Simulation summary

Compound, Space group, Case, Method, Theoretical band gap [eV], expt.
Mn2CrGeS6, R3, "+4.5% uniaxial strain along [0001], other dimensions held", SOGGA11, 0.0, -
MgZn2Te3, Cm, -, HSE06, 2.3, -
MgFeIrSn, F-43m, -, PBEsol, 0.0, -
GeBi6Te10, R-3m, -3.6% biaxial strain in the (0001) plane, rev-vdW-DF2, 0.4, -
Ag2SiTe3, Cm, +6.75% shear strain between [100] and [010], HSE06, 0.0, -
Au2N4TeSe, P1, -, r2SCANh, 1.7, -
Fe3Pb4, C2/m, on the lattice of Fe3Sn4, r2SCAN, 0.0, -
orthorhombic chromium monoboride, -, +4.5% shear strain between [001] and [010], HSE06, 0.0, "unstrained CrB (orthorhombic, Bf type, Cmcm): band gap = 0 eV (metallic, no gap)"
La2ScO2, I4/mmm, -, HSEsol+SOC, 0.0, -
MoRu2Co, Pmm2, -, HSE06, 0.0, -
HgB2GeO6, R-3, "-2.25% biaxial strain in the (11-20) plane, other dimensions held", HSE06, 4.2, -
YLuN2, P-3m1, at 8 GPa, HSE06, 0.9, -
Ti2NbNi3Cu3Al3, Imm2, -, HSE06, 0.0, -
A15 V3Sn, -, -, r2SCAN+SOC, 0.0, "band gap = 0 eV (a metal, no gap)"
As2S2Se, R-3m, "+1.5% biaxial strain in the (0001) plane, other dimensions held", HSE06+D3, 1.2, "unstrained As2S2Se (amorphous): optical gap = 1.79 eV (298 K, glass; edge at 15% transmission, 0.178 cm thick (absorption about 8 cm-1), optical transmission)"
GaBr2I, C2/m, on the lattice of ScBr2I, DD-RSH-CAM, 3.4, -
Sn3Ti2SSe9, P3m1, on the lattice of Sn3Zr2SSe9, HSE06, 0.8, -
PdSe2, Pa-3, at 4 GPa, HSE06, 0.0, PdSe2 (Pbca) at ambient pressure: band gap = 0.4 eV (thermal gap)
PtCo3Ga4, R3, no spin, r2SCAN-L, 0.0, -
Ge7S2SeTe4, R3m, +0.8% biaxial strain in the (0001) plane, PBEsol, 0.3, -
C15 PuNi2, -, -, HSEsol, 0.0, -
Sc4IrCoFe2, R-3m, -, PBEsol+DMFT, 0.0, -
Mg3NiAu2, P4/mmm, -, HSE06, 0.0, -
URhAl, P-62m, +0.75% uniaxial strain along [0001], HISS, 0.0, "unstrained URhAl (P-62m): band gap = 0 eV (a metal, no gap)"
Zn2SnGeW2O12, P-3, -, GW (G₀W₀@r2SCAN), 3.9, -
Be3Zn4S5Se2, R3m, +2.25% shear strain between [1-100] and [0001], HSE06, 3.8, -
Ag5Zn2, I4/mmm, -, LDA, 0.0, -
TiIr, P4/mmm, -1.6% uniaxial strain along [001], PBEsol, 0.0, "unstrained TiIr (phase not stated): band gap = 0 eV (a metal, no gap)"
Hf4C2AsS, P-6m2, +0.5% uniaxial strain along [0001], r2SCAN, 0.0, -
ZnSbAs, P3m1, "-4.5% biaxial strain in the (0001) plane, other dimensions held", HSE06, 0.0, -
3R-AgScO2, -, -, r2SCAN, 2.5, "optical gap = 3.8 eV (powder, diffuse reflectance)"
LaCdPS, R-3m, +1.8% shear strain between [0001] and [1-100], optB88-vdW, 0.6, -